1. RbRhSe2 [R-3m]: LDA lowest zone-centre optic mode frequency (negative when imaginary) 86.46 cm^-1
2. C₂₂H₃₂S₄ [P1̄]: PBEsol+D3(BJ) effective mass of electrons 2.67 m_e
3. Th₄N₂Sb₂SO [C222]: sX-LDA energy at which optical absorption first reaches 10 per micrometre 1.189 eV, reflectance at 589 nm 38.01 %, n(589 nm) 3.878, imaginary refractive index (589 nm) 1.108, n(193 nm) 1.611, imaginary refractive index (193 nm) 1.745
4. Ge2SnTiO6 [Fm-3m]: HSE06 calculated VBM–CBM gap 3.1 eV
5. Cd₄CuO₅ [I4/m]: HSE06 magnetic moment 0.1 μB/atom
6. Sr₃Ga [P4/mmm]: LDA c33 27.78 GPa, c44 16.58 GPa, VRH Poisson's ratio 0.279, longitudinal sound velocity v_l (polycrystalline) 3.298 km s⁻¹, isotropic aggregate V_S 1.825 km s⁻¹, θ_D from elastic constants 182.3 K
7. Ti2Pd3NiGe3 [Amm2], +1.5% biaxial strain in the (001) plane: SevenNet-l3i5 (machine-learned potential) average volume per atom 16 Å³ per atom
8. In₅AlSb₆ [C222]: PET-MAD-S 1.6 (machine-learned potential) average volume per atom 34 Å³ per atom
9. Cd2GeTe4 [I-42m]: PBEsol (remark: doubtful) effective mass of electrons 0.62 m_e
10. C₃H₂₀Cl₂N₂O₅Pt [P1̄]: GW (G0W0 from r2SCAN) calculated VBM–CBM gap 4.7 eV
11. UGeSe [I4/mmm], under uniaxial strain of +1.5% in the [001] direction: HSE06 calculated VBM–CBM gap 0.0 eV
12. zirconium germanate (ZrGeO₄) [Cm], in the TiGeO₄ lattice: r2SCAN (remark: doubtful: two programs disagree under PBEsol) effective mass of electrons 0.64 m_e
13. BaV₄O₆ [P4/mmm]: r2SCAN ΔE_f -2.6 eV per atom
14. BaAu₂SiS₃Se [C2], ordering with C2 symmetry, 50% of pairs unlike: r2SCAN hole effective mass m_h* harmonically averaged over directions 0.510 m_e, total energy with respect to the P1 configuration with 50% unlike-atom pairs -0.676 meV per atom
15. C10F8 [P21/c]: rVV10 (remark: doubtful) hole effective mass m_h* harmonically averaged over directions 6.296 m_e
16. zinc polonide (ZnPo) [F4̄3m]: PBEsol average volume per atom 31 Å³ per atom [experiment: volume = 31.39 Å³/atom (diffraction)]
17. Li2InMnSe4 [P2/m]: r2SCAN N(E) within ~0.2 eV of E_F 0.232 states/eV per atom, DOS spin polarization near E_F 99.99 %, highest spin moment of any atom 4.070 μ_B
18. CaCd₂O₃ [Cmmm]: r2SCAN ΔE_f -1.6 eV per atom
19. Ru₂CoAl₃ [P4/mmm]: r2SCAN (remark: doubtful: it includes the strain energy of another functional's geometry) ΔE_f -0.6 eV per atom
20. LaScO₂Se [Cmcm], under uniaxial strain of +2.4% in the [100] direction: r2SCAN strain energy per atom 4.286 meV per atom, uniaxial stress (+ tensile, − compressive) 3.306 GPa
21. CoNiAl₂ [P4/mmm]: r2SCAN+rVV10 ΔE_f -0.6 eV per atom
22. orthorhombic perovskite potassium niobate, external pressure of 7.5 GPa: r2SCAN average volume per atom 12 Å³ per atom [experiment: KNbO3 (Amm2) at ambient pressure: volume = 12.94 Å³/atom (diffraction)]
23. UV2 [Fd-3m], +4.5% uniaxial strain along [001]: HSE06 calculated VBM–CBM gap 0.0 eV
24. MgIn2SnAs4 [P1]: HSE06 ΔE_f -0.4 eV per atom
25. NiCdF₆ [R3̄], under uniaxial strain of -2% in the [0001] direction: HSE06 average volume per atom 13 Å³ per atom
26. CrAg₅ [Cmmm]: MS-PBEl magnetic moment 0.7 μB/atom
27. chrysene (C₁₈H₁₂): HSE06+D3 minimum first-shell distance around C 1.080 angstrom, distance from carbon to the furthest atom in its first coordination sphere 1.443 angstrom
28. NbCo4Pt [F-43m], -1.5% biaxial strain in the (001) plane: PBEsol average volume per atom 12 Å³ per atom
29. BAlN₂ [Pca2₁], biaxially strained by +1.5% in the (001) plane: TPSS effective mass of electrons 0.67 m_e
30. Li₂InAlSSe₃ [P1]: PBEsol average volume per atom 24 Å³ per atom
31. CaPbMo₂O₈ [I4̄]: r2SCAN energy at which optical absorption first reaches 10 per micrometre 3.325 eV, reflectance at 589 nm 16.77 %, n(589 nm) 2.387, imaginary refractive index (589 nm) 0.000, n(193 nm) 2.222
32. CaTi₂O₄ [Cmcm], biaxially strained by -0.5% in the (001) plane: PBEsol N(E) within ~0.4 eV of E_F 0.418 states/eV per atom, strain energy per atom 0.663 meV per atom, direction-averaged in-plane stress σ_ip (positive for tension) -1.762 GPa